DFT results

* InAgMg2S4 (space group Cm): HSE calculated band gap 1.8 eV
* Al2GaAsSb2 (space group I-4m2): HISS calculated band gap 1.4 eV
* CoRh2Se2S2 (space group Imma): HSE calculated band gap 0.0 eV
* SnAg2Te3 (100) (space group Cmc21), slab thickness = 20.2 Å: r2SCAN+D3(BJ) calculated band gap 0.6 eV; vs experimental value: bulk SnAg2Te3 (phase not stated): band gap 0.08 eV (thermal gap, transport)
* Mo2TaCN2 (11-20) (space group P-6m2), slab thickness = 8.7 Å: HISS calculated band gap 0.0 eV
* PtRu4Sc5 (101) (space group P4/mmm), slab thickness = 12.5 Å: HSE calculated band gap 0.0 eV
* gamma-Si3N4 (space group Fd-3m): QSGW calculated band gap 5.5 eV; vs experimental value: band gap 5.05 eV (γ, spinel)
* Mg2CdHgZn2Te6 (space group C2): RS-DDH calculated band gap 1.8 eV
* MgTe (space group R-3m): GW (G₀W₀@r2SCAN) calculated band gap 3.2 eV; vs experimental value: MgTe (zincblende, F-43m): band gap 3.4 eV (direct, low temperature)
* anti-B-sesquioxide-type Mg3N2 (100), slab thickness = 15.3 Å: HSE calculated band gap 1.6 eV; vs experimental value: bulk Mg3N2 (Ia-3): band gap 2.8 eV
* Ga2Mn2Ge (10-10) (space group P-3m1), slab thickness = 7.1 Å: PBEsol+DMFT calculated band gap 0.0 eV
* zircon-type ScAsO4 (space group I41/amd), (110) surface, 9.5 Å film: HSE calculated band gap 5.3 eV
* Ir2CoZn (space group I-4m2): DFT-LDA calculated band gap 0.0 eV
* Au4PdCa5, slab model of the (110) surface, ≈8 Å thick, Au → Ag substitution at the outermost Au sites: HSE calculated band gap 0.0 eV
* Rh6Mg2C (111) (space group Fm-3m), slab thickness = 18.1 Å: HSE calculated band gap 0.0 eV
* InCuMg2S4 (100) (space group I-42m), slab thickness = 8.4 Å: HSE calculated band gap 2.3 eV